Simulation summary

crystal & space group & system & theory & remark & result & lab value \\
\hline
lithium beryllium silicide Li$_{2}$BeSi & F-43m, cubic & - & SCAN & - & reciprocal of the direction-averaged inverse hole effective mass 0.124 m0 & - \\
intermetallic AuInSn & P6$_{3}$mc, hexagonal & - & HSE06 & - & D(E) averaged from about 0.2 eV below to about 0.2 eV above E$_{F}$ 0.389 states/eV per atom & - \\
Mo$_{4}$AlSiN$_{2}$ & P-6m2, hexagonal & - & HSE06 & doubtful: it includes the strain energy of another functional's geometry & heat of formation -0.13 eV per atom & - \\
Ag$_{2}$AsS$_{3}$ & Imm2, orthorhombic & biaxially strained by -3% in the (100) plane & PET-OMat-S (machine-learned potential) & - & E(ε) − E(0) 8.231 meV per atom; mean biaxial stress (tension positive) -1.969 GPa & - \\
intermetallic AuAg$_{2}$Zn & P4/mmm, tetragonal & - & optB88-vdW & - & mean atomic volume 17.1 Å³ per atom & - \\
Cu2Al2SSe3 & C2 & - & PBEsol & - & reciprocal of the direction-averaged inverse hole effective mass 0.388 m0; arithmetic mean of the Voigt and Reuss shear moduli 30.76 GPa; Young's modulus (Voigt–Reuss–Hill average) 81.48 GPa; VRH Poisson's ratio 0.324; v$_{L}$ (polycrystal) 5.091 km s⁻¹ & - \\
lithium titanium selenide Li$_{2}$TiSe$_{3}$ & Imm2, orthorhombic & - & r2SCAN & - & computed lowest direct band-gap energy E$_{dir}$ 2.025 eV & - \\
Mg$_{5}$ZnS$_{2}$Te$_{4}$ & P3m1, trigonal & - & HSE06 & - & length of lattice vector a 4.335 Å; length of lattice vector c 21.43 Å; volumetric mass density 3.627 g/cm^3; average nearest-neighbor distance 2.589 Å; distance from sulfur to the closest atom in its first coordination shell 2.348 Å; d$_{max}$ from S to its first coordination shell 2.582 Å & - \\
ε-Bi$_{2}$O$_{3}$ & Pccn, orthorhombic & - & r2SCAN & doubtful: two programs disagree under PBEsol & length of lattice vector a 5.118 Å & a = 4.955, b = 12.73, c = 5.585 Å (293 K, diffraction, on the paper's own axes) \\
intermetallic Nb$_{5}$Ga & P2/m, monoclinic & - & PBEsol & doubtful: it relaxed to a cell whose proportions differ from the given one's by over 8%; without LO-TO splitting & top zone-centre optical mode 242 cm⁻¹ & - \\
chromium germanide Cr$_{7}$Ge & Pm-3, cubic & - & PBEsol & - & volumetric mass density 7.883 g/cm^3; average nearest-neighbor distance 2.309 Å; length of lattice vector a 4.514 Å; average first-shell bond length around the Cr site 2.610 Å & - \\
Au2AgBi3In2 & C222 & - & HSE06 & - & computed band gap E$_{g}$ 0.00 eV & - \\
K$_{2}$NaH$_{2}$F & Cm, monoclinic & biaxially strained by +2.4% in the (001) plane & r²SCAN+D3(BJ) & - & average ε$_{∞}$ 2.407; polarization-averaged long-wavelength refractive index 1.552 & - \\
ordered WS$_{0.75}$Se$_{1.25}$ & P3m1, trigonal & biaxially strained by -2.4% in the (0001) plane & r²SCAN+D3(BJ) & - & mean atomic volume 18.8 Å³ per atom & - \\
NbOCl$_{2}$Br & C2/m, monoclinic & P = 8 GPa & r²SCAN+D3(BJ) & without LO-TO splitting & top zone-centre optical mode 458 cm⁻¹ & - \\
intermetallic NbRh$_{2}$Zn & P4/mmm, tetragonal & - & HISS & - & computed band gap E$_{g}$ 0.00 eV & - \\